Volume: calculated and measured

Yb2InGe2 (P4/mbm): calculated: r2SCAN+rVV10 22.23 Å³/atom; r2SCAN 22.64 Å³/atom | expt.: 22.30 Å³/atom (120 K, diffraction)
B2 ScRu (Pm-3m): calculated: HSE06 16.2 Å³/atom; PBE 16.55 Å³/atom; LDA 15.4 Å³/atom; PBEsol 15.91 Å³/atom; PBE0 16.21 Å³/atom | expt.: 16.43 Å³/atom (diffraction)
NH4LiPO3F (P21/c): calculated: r2SCAN+rVV10 8.64 Å³/atom | expt.: 9.00 Å³/atom (diffraction)
rutile-type PdF2 (P42/mnm): calculated: PBEsol 13.36 Å³/atom; r2SCAN 14.04 Å³/atom; LDA 12.73 Å³/atom; r2SCAN+rVV10 13.87 Å³/atom; PBE 14.1 Å³/atom | expt.: 13.64 Å³/atom (diffraction); 13.87 Å³/atom (diffraction)
ZnCN2 (I-42d): calculated: PBE0 13.41 Å³/atom; PBE 13.69 Å³/atom; LDA 12.53 Å³/atom; r2SCAN 13.05 Å³/atom; HSE06 13.44 Å³/atom | expt.: 13.16 Å³/atom (293 K, diffraction)
RbZn2(HPO4)(PO4) (P-1): calculated: r2SCAN 14.84 Å³/atom | expt.: 14.92 Å³/atom (298 K, diffraction)
Er2Au5F21 (P-1): calculated: r2SCAN 14.67 Å³/atom | expt.: 15.01 Å³/atom (diffraction)
Rb2MnS2 (Ibam): calculated: SevenNet-l3i5 (machine-learned potential) 30.42 Å³/atom; r2SCAN 29.42 Å³/atom; PBEsol 28.37 Å³/atom; PBE 30.45 Å³/atom; r2SCAN+rVV10 28.69 Å³/atom | expt.: 29.44 Å³/atom (diffraction)